Computed values

With DFT-r2SCAN, we obtain for monoclinic PdAu₂Sb₄ (space group No. 12) an interband ε2 (3 eV) of 11 and an interband ε2 (5 eV) of 5.4.
With DFT-r2SCAN, we obtain for orthorhombic PuGa (space group No. 71) a states at Fermi level with spin-orbit coupling of 1.45 per eV per atom.
With r2SCAN+rVV10, we obtain for rhombohedral Rb₄La₃NpSe₈ (space group No. 166) an electron density of states mass of 0.45 m_e, an effective density of conduction states at 300 K of 7.5e+18 per cm³, a distance to the next conduction band of its spin of 0.04 eV, a distance to the conduction bottom of the other spin of 0.14 eV, a hole mass of 2.9 m_e and a hole density of states mass of 3.2 m_e.
With r2SCAN+rVV10, we obtain for C10H10O4 (space group P-1) a volume of 8 Å³/atom. Experimentally, it has a volume of 9.58 Å³/atom (120 K, diffraction).